Computed values

- Al4In7GaN12 [No. 156]: DFT-PBEsol volume 13.4 Å³ per atom
- TiNb [No. 65]: MACE-MPA-0 (machine-learned potential) shear modulus (Hill average) 14.93 GPa, Young's modulus (Hill average) 42.94 GPa, energy relative to the Pmmn structure -65.95 meV/atom, Poisson's ratio (Hill average) 0.438, longitudinal speed of sound in a polycrystal 4.502 km/s, transverse speed of sound in a polycrystal 1.499 km/s [experimental value: Ti0.5Nb0.5 (alloy, β, Im-3m): Young's modulus = 85 GPa (polycrystal, annealed 800 °C, water quenched)]
- YScTa2O8 [P2], +0.8% biaxial strain in the (001) plane: AM05 (remark: doubtful) mean electron mass 1.84 electron masses
- HfSnO4 [No. 109], at a pressure of 15 GPa: DFT-r2SCAN mean electron mass 0.37 electron masses
- ordered PdSn0.5Ge0.5 [No. 31], ε_[100] = -2%, uniaxial: PET-OMat-S (machine-learned potential) volume 18.2 Å³ per atom
- ZnSnO2 [P4mm]: PBE+D3(BJ) lowest optical phonon at the zone centre (negative if imaginary) 144.5 cm⁻¹, mean electronic relative permittivity 6.164, long-wavelength refractive index (mean over directions) 2.483
- VMoSTe3 [No. 156]: DFT-r2SCAN (remark: doubtful: it includes the strain energy of another functional's geometry) energy of formation -0.45 eV per atom
- ordered NbReSe3.5Te0.5 [No. 6], (001) biaxial strain, ε = +3%: revTPSS density of states within about 0.4 eV of the Fermi level 0.582 states/eV per atom
- B1 SrSe: DFT-r2SCAN Poisson's ratio (Hill average) 0.227, longitudinal speed of sound in a polycrystal 4.355 km/s, transverse speed of sound in a polycrystal 2.589 km/s, elastic Debye temperature 271.8 K
- MnCoNi6 [No. 123], +1.6% biaxial (001) strain at constant perpendicular cell length: PET-OMat-S (machine-learned potential) energy relative to the unstrained cell 6.777 meV/atom, mean in-plane stress, positive in tension 5.980 GPa
- Ba2LaSbO6 [No. 225]: MACE-MPA-0+D3(BJ) (machine-learned potential) shear modulus (Hill average) 55.01 GPa, Young's modulus (Hill average) 143.5 GPa, elastic constant C11 240.1 GPa, elastic constant C12 63.06 GPa, elastic constant C44 39.61 GPa, Poisson's ratio (Hill average) 0.304
- Ba2Bi [I4/mmm], -1% biaxial strain in the (001) plane: PET-OMAD-S (machine-learned potential) energy relative to the unstrained cell 1.078 meV/atom, mean in-plane stress, positive in tension -0.407 GPa
- In2Sb2AlP5 [No. 8], constrained to the In2Ga2AlP5 lattice: DFT-PBEsol mean distance to the nearest neighbour 2.423 Å, mean distance from the Sb site to its 4 nearest neighbours 2.627 Å
- KCuCl2 [No. 123]: DFT-PBE computed band gap 0.18 eV
- cubic SrTiO3, at a pressure of 3 GPa: PBEsol0 computed band gap 4.00 eV [experimental value: SrTiO3 (cubic perovskite, Pm-3m) at ambient pressure: band gap = 3.18 eV]
- MnHgSSe [No. 156]: MACE-MPA-0 (machine-learned potential) energy of formation -0.31 eV per atom
- ordered Mg0.5Cd0.5S [No. 122]: DFT-PBEsol lowest optical phonon at the zone centre (negative if imaginary) 63.18 cm⁻¹, mean electronic relative permittivity 5.009, long-wavelength refractive index (mean over directions) 2.238, birefringence (extraordinary less ordinary index) 0.003
- ordered MoS1.25Se0.25Te0.5 [No. 156], (0001) biaxial strain, ε = -1.5%: rev-vdW-DF2 strain normal to the (0001) plane 0.659 %
- Ba4Zr3SnO12 [No. 123], (001) biaxial strain, ε = -2%: rigid-ion Morse (force field) energy relative to the unstrained cell 15.52 meV/atom, mean in-plane stress, positive in tension -8.949 GPa
- ordered Hf0.5Ti0.5N [No. 123]: DFT-r2SCAN density of states within about 0.2 eV of the Fermi level 0.400 states/eV per atom, mean Fermi velocity 7.541 10⁵ m/s, shear modulus (Hill average) 180.6 GPa, Young's modulus (Hill average) 446.5 GPa, elastic constant C11 517.5 GPa, elastic constant C12 199.9 GPa
- TiVO4 [No. 31]: DFT-PBE density 4.341 g/cm³, mean distance to the nearest neighbour 1.907 Å, lattice constant a 2.903 Å, lattice constant b 9.273 Å, lattice constant c 4.627 Å, shortest distance from V to another atom 1.875 Å
- VBr3, ultrathin sheet, both in-plane lattice constants changed by +1.5%: DFT-HSE06 largest spin moment on one atom 1.912 μB
- Fe3Se4 [No. 12], (010) biaxial strain, ε = +1.6%: CHGNet 0.3.0 (machine-learned potential) volume 17.1 Å³ per atom [experimental value: unstrained Fe3Se4 (C2/m): volume = 17.70 Å³/atom (diffraction)]
- hcp Hf [P63/mmc]: PBEsol+U volume 21.5 Å³ per atom [experimental value: volume = 22.35 Å³/atom (diffraction)]